Within GGA-PBEsol, a neutral Sr vacancy in Sr2LaTaO6 (P2_1/c, No. 14) (40 atoms per supercell, pure elements as reference) (remark: doubtful: two programs disagree under PBEsol) is found to have a ΔE_f of 7.97 eV.
The (001) surface of CaSe2O5 (C2/c) (8.0 Å film) was studied in r2SCAN+D3(BJ), where its surface energy σ equals 0.38 J/m2.
Within HSE, the (1 0 0) surface plane of BaMg2AuSi (I4mm, No. 107) (film thickness 4.5 Å) is found to have a calculated energy band gap of 0.00 eV.
A Pd-for-Au substitution in MgAuCu2 (I4/mmm, No. 139) (doped with 20% palladium) was studied in r²SCAN, where its electronic density of states near the Fermi level (within about 0.4 eV) equals 0.289 states/eV per atom.
The (0 0 1) surface plane of manganese fluorotitanate (MnTiF6) (Fm-3m, No. 225) (film thickness 15.8 Å) was studied in GGA-PBEsol, where its surface energy σ equals 0.25 J/m2.
Within HSE, BaSrPd2Te2 (Pc, No. 7) is found to have a ΔH_f of -1.41 eV/atom.
A neutral Au vacancy (next to 8 Au and 4 Cu) in Au4Cu (I4/mmm, No. 139) (Au-rich environment, 25 atoms per supercell) was studied in HSE (remark: doubtful: it includes the strain energy of another functional's geometry), where its ΔE_f equals 0.89 eV.
A neutral Zr-on-Ag antisite defect (site 2 of 2) in Cs2Ag2ZrS3Se (P1, No. 1) (36 atoms per supercell, pure elements as reference) was studied in r²SCAN, where its ΔE_f equals -0.16 eV.
A neutral Sn-on-Nb antisite defect (site 1 of 2) in SnHfNb2S8 (P2/m, No. 10) (24 atoms per supercell, pure elements as reference) was studied in r2SCAN+D3(BJ)-ATM, where its ΔE_f equals 2.04 eV.
A neutral Ag vacancy in NaAg3S2 (Fd-3m, No. 227) (24 atoms per supercell, pure elements as reference) was studied in rev-vdW-DF2 (remark: doubtful: it includes the strain energy of another functional's geometry), where its ΔE_f equals 0.72 eV.
A Ni-for-Si substitution in ThSiSe (I4/mmm, No. 139) (1/10 substitution) was studied in GAM (remark: doubtful: it includes the strain energy of another functional's geometry), where its ΔE_sub equals 0.83 eV.
Mn3Co2 (C2/c) was studied in r²SCAN, where its lowest Γ-point phonon frequency excluding acoustic modes (imaginary reported as negative) equals 124.1 cm⁻¹.
The (0 1 0) surface plane of Ni3AgSn2Sb (Cm, No. 8) (film thickness 4.1 Å) was studied in HSE, where its electron work function equals 4.46 eV.
V3Mn2Co (P4/mmm, No. 123) was studied in GGA-PBEsol, where its transverse wave speed c_T in a polycrystalline solid equals 3.676 km/s and its Debye temperature derived from elastic moduli equals 543.0 K.
A neutral Zn vacancy (site 1 of 2) in CdZn2O3 (P2_1, No. 4) (24 atoms per supercell, pure elements as reference) was studied in MACE-MPA-0 (machine-learned potential), where its ΔE_f equals 5.02 eV.
Within HISS, the (010) surface of Cd3SeTe2 (Cc) (6.7 Å film) is found to have a CBM depth below vacuum of 3.55 eV.
Within GGA-PBEsol, Ni2HfGe2 (P4/nmm, No. 129) is found to have a volume of 14.3 Å³ per atom.
BaSrCuSi2O7 (P2_1, No. 4) was studied in r2SCAN+D4, where its volume equals 14.4 Å³ per atom.
nickel tungsten oxide (NiWO4) (P2/c, No. 13) was studied in vdW-DF (remark: not the ground state), where its largest local magnetic moment (spin contribution) equals 1.566 μB. Measurements on it find an ordered moment of 2.25 μB (single crystal, for Ni, single-crystal neutron diffraction).
The (1 0 0) surface plane of SrRuP (P4/nmm, No. 129) (film thickness 10.0 Å) was studied in r²SCAN, where its electron work function equals 3.33 eV.
The (11-20) surface of Na2ThP2 (P-3m1) (10.9 Å film) was studied in HSE, where its ionisation energy equals 4.08 eV.
The (1 1 0) surface plane of ZrIrPdAl (F-43m, No. 216) (film thickness 4.5 Å) was studied in GGA-PBEsol, where its surface energy σ equals 1.65 J/m2.
Within r2SCAN+SOC, a Ge-for-As substitution in La2Ir4AsP3 (P-4m2, No. 115) (1/4 substitution) is found to have an electronic density of states near the Fermi level (within about 0.4 eV) of 0.446 states/eV per atom.
Sr4Al3Ga3 (Amm2, No. 38) was studied in r2SCAN+SOC, where its volume equals 29.1 Å³ per atom.
Within HSE, the (0 1 0) surface plane of In2Al2AsSb3 (P1, No. 1) (film thickness 11.0 Å) is found to have an avg. NN distance r_NN of 2.606 angstrom, a vertical distance between the film's topmost and bottommost nuclei of 9.653 angstrom and a smallest interatomic separation of 2.448 angstrom.
Al4PAs3 (R3m, No. 160) was studied in r²SCAN, where its a-axis length equals 3.977 angstrom and its lattice parameter c equals 38.97 angstrom.
A Co-for-Fe substitution in Ca2FeSbO6 (P2_1/c, No. 14) (1/4 substitution) was studied in r²SCAN (remark: not the ground state), where its calculated widest DOS gap near the Fermi level E_F equals 0.694 eV and its calculated E_LUMO − E_HOMO equals 0.694 eV.
HfPd3Al2 (P-3m1, No. 164) was studied in SevenNet-0 (machine-learned potential), where its Hill-averaged shear modulus G_H equals 22.63 GPa, its E_VRH equals 64.87 GPa, its elastic stiffness coefficient c11 equals 219.5 GPa, its elastic stiffness coefficient c12 equals 156.4 GPa, its elastic stiffness coefficient c13 equals 135.9 GPa and its elastic stiffness coefficient c33 equals 181.6 GPa.
Within LDA, a neutral vanadium-on-Ge antisite defect in Ti2VSi2Ge (Cmmm, No. 65) (36 atoms per supercell, pure elements as reference) (remark: doubtful: it includes the strain energy of another functional's geometry) is found to have a ΔE_f of 0.75 eV.
Within HSE, the (10-10) surface plane of Ti3Pd3Ge2Si (P-62m, No. 189) (film thickness 22.6 Å) is found to have an electronic density of states near the Fermi level (within about 0.2 eV) of 0.317 states/eV per atom.
A Cr-for-Nb substitution in double perovskite strontium aluminum niobate (1/4 substitution) was studied in r²SCAN, where its net spin magnetization integrated over the cell equals 1 μB and its largest local magnetic moment (spin contribution) equals 1.118 μB.
LaFeGe2 (P2_1/m, No. 11) was studied in HSE, where its electronic density of states near the Fermi level (within about 0.4 eV) equals 0.363 states/eV per atom.